Simulation summary

CoNi3Si8 (R-3m) by CHGNet 0.3.0 (machine-learned potential) → average volume per atom 13.1 Å³ per atom
Ni3Ag3Al2 (R3m), at 20 GPa by DFT-PBEsol → average volume per atom 12.3 Å³ per atom
In2NSb (P-4m2) by PET-MAD-S 1.6 (machine-learned potential) → average volume per atom 23.8 Å³ per atom
RhCo3 (Pmm2), +3% uniaxial strain along [001] by MACE-MPA-0 (machine-learned potential) → average volume per atom 12.1 Å³ per atom
SrCaCd4Sb4 (P-3m1), +0.5% biaxial strain in the (0001) plane by MACE-MPA-0 (machine-learned potential) → average volume per atom 30.7 Å³ per atom
Co2Pd3Si10 (I4/mmm) by MACE-MPA-0 (machine-learned potential) → average volume per atom 14.8 Å³ per atom
AsI3 (arsenic triiodide) (R-3) by CHGNet 0.3.0+D3(BJ) (machine-learned potential) → average volume per atom 36.9 Å³ per atom [measured: volume = 40.19 Å³/atom (diffraction)]
Ag3CuIn8 (C222) by RPBE → average volume per atom 23.9 Å³ per atom
Li2Pt7Pd7 (Cm), +1.6% biaxial strain in the (010) plane by PET-OMat-S (machine-learned potential) → average volume per atom 15.3 Å³ per atom
Ag2CuPb (P-6m2), at 4 GPa by DFT-PBE → average volume per atom 19.0 Å³ per atom
MoAl5 (P6322), +1% uniaxial strain along [0001] by DFT-PBEsol → average volume per atom 15.2 Å³ per atom [measured: unstrained MoAl5 (P6322): volume = 15.43 Å³/atom (diffraction)]
LaLuO3 (lanthanum lutetium oxide) (P21/m), +1.2% biaxial strain in the (100) plane by DFT-PBEsol → average volume per atom 14.3 Å³ per atom
γ-TiCu by revPBE → average volume per atom 14.7 Å³ per atom [measured: volume = 14.22 Å³/atom (diffraction)]
B2 LaZn, -2% biaxial strain in the (111) plane by DFT (LDA) → average volume per atom 24.1 Å³ per atom [measured: unstrained LaZn (Pm-3m): volume = 26.37 Å³/atom (diffraction)]
B2 FeCo by PW91 → average volume per atom 11.6 Å³ per atom [measured: volume = 11.66 Å³/atom (diffraction)]
KYNb2O6 (P4/mmm) by DFT-PBE → average volume per atom 13.0 Å³ per atom
lithium niobate-type TiFeO3 by MACE-MPA-0 (machine-learned potential) → average volume per atom 11.0 Å³ per atom [measured: TiFeO3 (R-3): volume = 10.53 Å³/atom (diffraction)]
InGa5AlSb7 (R3m), +0.8% biaxial strain in the (10-10) plane by DFT-PBE → average volume per atom 31.3 Å³ per atom
Zr2CSn MAX phase by SevenNet-0 (machine-learned potential) → average volume per atom 18.3 Å³ per atom
Ti3Bi (P63/mmc) by DFT-r2SCAN → average volume per atom 18.5 Å³ per atom
HfVO4 (P21) by DFT-PBEsol → average volume per atom 9.9 Å³ per atom
In3PAs2 (C222) by GFN1-xTB (tight binding) → average volume per atom 27.5 Å³ per atom
TaNbMo3 (Cm), -1% uniaxial strain along [010] by rev-vdW-DF2 → average volume per atom 16.3 Å³ per atom
BiP (bismuth phosphide) (P-6m2) by PBE+D3(BJ) → average volume per atom 24.1 Å³ per atom